{"compound": "BaCdPF", "space_group": "P4/nmm", "method": "LDA", "atomic volume [A^3/atom]": 20.8}
{"compound": "O6Pb2SnTi", "space_group": "Pmm2", "method": "PBE", "atomic volume [A^3/atom]": 13.8}
{"compound": "AuC2GaMn6", "space_group": "P4/mmm", "system": "(100)-plane biaxial strain: -0.5%", "method": "PBE", "atomic volume [A^3/atom]": 11.8}
{"compound": "HfZr3O8", "space_group": "Amm2", "system": "+3% biaxial strain in the (010) plane", "method": "PET-OMat-S (machine-learned potential)", "atomic volume [A^3/atom]": 11.9}
{"compound": "gamma-Ni", "system": "(111)-plane biaxial strain: -1%", "method": "MACE-MPA-0 (machine-learned potential)", "atomic volume [A^3/atom]": 10.8, "experimental value": "unstrained Ni (Fm-3m): volume = 10.94 Å³/atom (diffraction)"}
{"compound": "CoP4Sc2Si", "space_group": "P-6m2", "method": "PET-OMat-S (machine-learned potential)", "atomic volume [A^3/atom]": 20.3}
{"compound": "sphalerite SeZn", "method": "PET-MAD-S 1.6 (machine-learned potential)", "atomic volume [A^3/atom]": 22.7, "experimental value": "volume = 22.55 Å³/atom (diffraction)"}
{"compound": "Cs2Sn2Cl3Br3", "space_group": "P4mm", "system": "+1.6% biaxial strain in the (110) plane", "method": "PBEsol", "atomic volume [A^3/atom]": 37.0}
{"compound": "ordered GeHf0.5Zr0.5O3", "space_group": "P4mm", "method": "PBEsol", "atomic volume [A^3/atom]": 13.6}
{"compound": "cubic BaTiO3", "space_group": "Pm-3m", "system": "-1.5% uniaxial strain along [111]", "method": "LDA", "atomic volume [A^3/atom]": 12.2, "experimental value": "unstrained BaTiO3 (Pm-3m): volume = 13.14 Å³/atom (298 K, diffraction)"}
{"compound": "C3HfNZr3", "space_group": "R3m", "system": "(11-20)-plane biaxial strain: +0.8%", "method": "PBEsol", "atomic volume [A^3/atom]": 12.6}
{"compound": "ordered Al1.5Ga0.5O3", "space_group": "Cm", "method": "PET-OMAD-S (machine-learned potential)", "atomic volume [A^3/atom]": 9.8}